{"compound": "orthorhombic Ni3Pt2Co3Fe8", "space_group": "Amm2", "system": "+1.6% biaxial strain in the (100) plane", "method": "r2SCAN", "magnetic moment [Bohr magnetons per atom]": 1.94}
{"compound": "tetragonal RuWV4", "space_group": "P4/mmm", "method": "MACE-MPA-0 (machine-learned potential)", "compression modulus [GPa]": 266}
{"compound": "rhombohedral Ir2Ti3Zr3", "space_group": "R32", "method": "r2SCAN", "cell parameter a [angstrom]": 7.508, "length of lattice vector c [angstrom]": 8.734, "ρ [g/cm3]": 9.368, "mean nearest-neighbour distance [angstrom]": 2.655}
{"compound": "orthorhombic Pt4Mg2B", "space_group": "Cmmm", "system": "-3% biaxial strain in the (001) plane", "method": "r2SCAN", "d_max from Pt to its first coordination shell [angstrom]": 2.151, "out-of-plane strain ε⊥ for the (001) orientation [%]": 2.214}
{"compound": "triclinic MgAs4S8", "space_group": "P-1", "method": "rev-vdW-DF2", "atomic volume [Å3/atom]": 22.6}
{"compound": "monoclinic In2K2S3Te", "space_group": "C2", "system": "+2% biaxial strain in the (010) plane", "method": "r2SCAN", "atomic volume [Å3/atom]": 32.8}
{"compound": "trigonal Bi2ThLi2", "space_group": "P-3m1", "system": "at 1 GPa", "method": "LDA (VWN)", "reciprocal of the direction-averaged inverse hole effective mass [mₑ]": 0.272}
{"compound": "tetragonal Mg2Pb3S5", "space_group": "I4/mmm", "system": "on the lattice of Pb3Cd2S5", "method": "HISS+SOC", "theoretical lowest direct band-gap energy E_dir [eV]": 0.856}
{"compound": "cubic SnGd3N", "space_group": "Pm-3m", "method": "HSE06", "magnetic moment [Bohr magnetons per atom]": 4.41}
{"compound": "orthorhombic Pd3Co", "space_group": "Cmmm", "method": "HSE06", "average DOS within approximately ±0.2 eV of the Fermi level [states/eV per atom]": 0.386, "spin polarization around the Fermi energy [%]": -45.86, "largest local spin magnetic moment μ_spin [μ_B]": 2.492, "experiment": "Pd3Co (phase not stated): ordered moment = 2 μB (for Co, neutron diffraction)"}
{"compound": "orthorhombic HfSiO4", "space_group": "Cmmm", "system": "on the lattice of TiSiO4", "method": "AM05", "theoretical energy gap [eV]": 1.56, "experiment": "unstrained HfSiO4 (amorphous): band gap = 6.0 eV"}
{"compound": "tetragonal YbAsO4", "space_group": "I4_1/amd", "system": "+1.5% uniaxial strain along [001]", "method": "HSE06", "me* [mₑ]": 0.42}
{"compound": "rock-salt TaC", "method": "rVV10", "atomic volume [Å3/atom]": 11.4, "experiment": "volume = 11.04 Å³/atom (diffraction)"}
{"compound": "KMg4PAs2", "space_group": "P4/mmm", "system": "at 4 GPa", "method": "PET-OMAD-S (machine-learned potential)", "atomic volume [Å3/atom]": 21.5}
{"compound": "Rb4HgP2", "space_group": "R-3m", "method": "r2SCAN", "me* [mₑ]": 0.30}
{"compound": "Gd2S3-type Y2O3", "system": "+1.6% biaxial strain in the (001) plane, other dimensions held", "method": "r2SCAN", "theoretical lowest direct band-gap energy E_dir [eV]": 3.356, "experiment": "unstrained Y2O3 (Ia-3): band gap = 5.6 eV (approximate)"}
{"compound": "tetragonal Al4Cr3", "space_group": "I4/mmm", "method": "PET-OMat-S (machine-learned potential)", "modulus of rigidity (Hill average) [GPa]": 82.47, "Young's modulus E in the Hill approximation [GPa]": 206.6, "elastic modulus C11 [GPa]": 229.0, "elastic modulus C12 [GPa]": 110.4, "elastic modulus C13 [GPa]": 103.8, "elastic modulus C33 [GPa]": 171.8}
{"compound": "rhombohedral Ga7PAs4Sb2", "space_group": "R3m", "method": "PET-MAD-S 1.6 (machine-learned potential)", "atomic volume [Å3/atom]": 24.1}
{"compound": "tetragonal Al5Cu3Pt2", "space_group": "P4/mmm", "system": "+2.4% uniaxial strain along [110]", "method": "PBEsol", "average DOS within approximately ±0.2 eV of the Fermi level [states/eV per atom]": 0.282, "E(ε) − E(0) [meV/atom]": 2.254, "σ_uniaxial (tensile > 0) [GPa]": 2.634}
{"compound": "L10 NiFe", "space_group": "P4/mmm", "system": "-1.2% uniaxial strain along [001]", "method": "WC", "average DOS within approximately ±0.2 eV of the Fermi level [states/eV per atom]": 0.641, "average vF [10⁵ m/s]": 4.430, "spin polarization around the Fermi energy [%]": -30.17, "largest local spin magnetic moment μ_spin [μ_B]": 2.562, "experiment": "unstrained Fe0.5Ni0.5 (alloy, Fm-3m): ordered moment = 2.54 μB (single crystal, for Fe, 300 K, disordered, neutron scattering)"}
{"compound": "cubic TiZr3O8", "space_group": "P-43m", "system": "at 2.5 GPa", "method": "TM", "remark": "doubtful", "reciprocal of the direction-averaged inverse hole effective mass [mₑ]": 2.307}
{"compound": "trigonal W3S2Se2Te2", "space_group": "P3m1", "system": "at 1 GPa", "method": "HSE06+D3", "cell parameter a [angstrom]": 3.285, "length of lattice vector c [angstrom]": 20.04, "ρ [g/cm3]": 9.124, "mean nearest-neighbour distance [angstrom]": 2.505, "minimum first-shell coordination distance d_min of W [angstrom]": 2.405, "d_max from W to its first coordination shell [angstrom]": 2.687}
{"compound": "monoclinic Ga2V7O6", "space_group": "C2/m", "method": "HSE06", "theoretical energy gap [eV]": 0.00}
{"compound": "cubic C4H12Br4FeAs", "space_group": "F-43m", "system": "+1.5% shear strain between [001] and [110]", "method": "LDA", "magnetic moment [Bohr magnetons per atom]": 0.23}
{"compound": "tetragonal Ga4Ta2Sc", "space_group": "I4/mmm", "system": "-0.75% biaxial strain in the (001) plane", "method": "SevenNet-l3i5 (machine-learned potential)", "atomic volume [Å3/atom]": 17.7}
{"compound": "tetragonal AlGaIr4Fe2", "space_group": "P4/mmm", "method": "r²SCAN+rVV10", "formation energy from the elements [eV atom⁻¹]": -0.47}
{"compound": "rhombohedral CuTcF6", "space_group": "R-3", "system": "+1.5% biaxial strain in the (0001) plane, other dimensions held", "method": "OFR2", "remark": "doubtful: the average over energy may be far from the value at the Fermi level itself, and can even change the other way", "average DOS within approximately ±0.2 eV of the Fermi level [states/eV per atom]": 1.528}
{"compound": "trigonal MoNb3C2N2", "space_group": "P3m1", "method": "r2SCAN", "reflectance R at λ = 589 nm [%]": 47.00, "index of refraction at 589 nm": 4.143, "index of refraction at 193 nm": 2.212, "193 nm extinction coefficient": 2.307}
{"compound": "triclinic Zn2Cd2MgO5", "space_group": "P1", "system": "-3% biaxial strain in the (001) plane", "method": "r2SCAN", "atomic volume [Å3/atom]": 13.3}
{"compound": "triclinic C15Bi2O15W3", "space_group": "P-1", "system": "at 0.5 GPa", "method": "DD-PBE0+SOC", "theoretical energy gap [eV]": 2.87}
{"compound": "tetragonal RuEuAs", "space_group": "P4/nmm", "method": "rVV10", "formation energy from the elements [eV atom⁻¹]": -0.66}
{"compound": "rhombohedral RhRbS2", "space_group": "R-3m", "method": "PET-OMat-S (machine-learned potential)", "remark": "without LO-TO splitting", "highest phonon wavenumber at q = 0 (without LO–TO splitting) [cm⁻¹]": 308}